DFT results

compound	space group	functional	computed VBM–CBM gap [eV]	experiment
Cs2CdIBr3	Cc	HSE06	4.48	-
hexagonal BeNaSb	No. 194	HSE06	1.48	-
monoclinic potassium hexabromostannate(IV)	No. 7	HSE06	3.08	-
tetragonal ReKO2F4	No. 113	HSE06	5.09	-
tetragonal copper(I) tetrathiophosphate	No. 121	an optimally tuned hybrid with spin-orbit coupling	2.50	-
tetragonal CuLi5S3	No. 119	r2SCAN	2.55	-
tetragonal SnLa2Ge2	No. 127	PBEsol	0.00	-
cubic Fe4UP12	No. 204	HSE06	1.08	band gap 0.05 eV (filled skutterudite, single crystal, transport gap from exp(Eg/2kT) fit, resistivity vs temperature)
cubic Ba2NaKF6	No. 225	r2SCAN	6.16	-
TaTc4P2	P42/mnm	r2SCAN	0.00	-
tetragonal rubidium fluoroborate	No. 141	r2SCAN	8.83	-
trigonal Si4BiAs5	No. 164	HSE06	0.29	-
hexagonal Mg3P2Te	No. 182	r²SCANh	1.32	-
cubic Ni3CaO4	No. 223	r²SCAN+U	0.34	-
Cs2CdCl4	P21/m	PBE	4.05	Cs2CdCl4 (Ruddlesden-Popper n=1, I4/mmm): optical gap 4.91 eV (nanostructure, 11 nm, diffuse reflectance UV-vis)
monoclinic VMn2O5	No. 15	r²SCAN+U	0.00	-
tetragonal Pt2SeBr2	No. 119	an optimally tuned hybrid with spin-orbit coupling	1.82	-
monoclinic UScO4	No. 14	HSE06	3.59	-
Na2FeTeO6	P21/c	r2SCAN	0.39	-
CsSiI3	R3m	HSE06	0.67	-
orthorhombic SnMgSrTe4	No. 23	r²SCAN+rVV10	0.92	-
triclinic Hf2LiAsS3	No. 2	HSE06	1.11	-
Hg3ZnTe2Cl4	P63mc	HSE06	4.02	-
monoclinic iron thiophosphate	No. 12	HSE06	2.87	-